Calculated properties

According to TASK, Pb₂MgSnS₄ (Pmm2, #25) has a theoretical minimum direct band gap of 0.359 eV. According to TM, IrGe₂ (C2/m, #12) (remark: doubtful: it includes the strain energy of another functional's geometry) has a ΔH_f of -0.31 eV/atom. According to vdW-DF-cx, SnPbSSe (Pm, #6) has an orientationally averaged effective hole mass (harmonic average) of 0.376 m_e. When C10H6F6N2O2 (P-1) at ambient pressure is measured, the volume is 10.64 Å³/atom (294 K, diffraction). According to r2SCAN+D4, C₁₀H₆F₆N₂O₂ (P-1, #2) (at 6 GPa) (remark: doubtful: the cell isn't fully relaxed) has an atomic volume of 8.1 A^3/atom. According to PBEsol, Mo₁₅Co (Pm-3m, #221) (+0.75% uniaxial strain along [111]) has a cell length a of 6.231 Å, a density of 10.28 g cm⁻³, a mean nearest-neighbor separation of 2.692 Å, a minimum first-shell coordination distance d_min of Co of 2.693 Å, a longest Co–X distance (X = first-shell neighbor) of 2.717 Å and an average transverse strain of -0.242 %. At the LMBJ level, double perovskite strontium aluminum niobate (-1.5% biaxial strain in the (001) plane) shows a m_e* of 1.16 m_e. In the lab, Ni3As2O8 (phase not stated) shows a formation enthalpy of -1849.3 kJ/mol (298.15 K). According to HSE06, Ni₃As₂O₈ (P-1, #2) (remark: doubtful: the run may have ended in a false, metastable or unconverged electronic or spin state) has a ΔH_f of -1.36 eV/atom. At the PBEsol level, NiCuGaAl (F-43m, #216) shows an atomic volume of 12.3 A^3/atom. According to MN12-SX, Cs₂InCl₅ (P4/mmm, #123) has a theoretical electronic band gap of 3.81 eV. At the EAM (force field) level, Ti₃Co₂Au₃ (P-62m, #189) (+3.38% shear strain between [11-20] and [0001]) shows a ΔE vs. the undeformed cell of 2.581 meV atom⁻¹ and a shearing stress of 1.505 GPa. At the r2SCAN level, NiCu (Pm-3m, #221) shows a ΔH_f of 0.12 eV/atom. At the rVV10 level, IrCo₃Ni (Imm2, #44) (+1% biaxial strain in the (010) plane) shows a net magnetic moment μ of 0.00 μ_B/atom. According to BLYP, CoPtCuAl₆ (P4mm, #99) has a DOS near E_F (about ±0.2 eV) of 0.473 states/eV per atom. At the r2SCAN level, Hf₃Co₂Pd₂Si₅ (Pmm2, #25) shows an atomic volume of 16.3 A^3/atom. Measurements on B (β-rhombohedral, R-3m) find an electron mass of 4.5 m_e. According to r2SCAN, alpha-boron (R-3m, #166) has a m_e* of 0.64 m_e. At the PBEsol level, NbMn₃Ga₂C₂ (P3m1, #156) (no spin) shows a cell length a of 2.939 Å, a unit-cell parameter c of 12.27 Å, a density of 7.619 g cm⁻³ and a mean nearest-neighbor separation of 2.118 Å.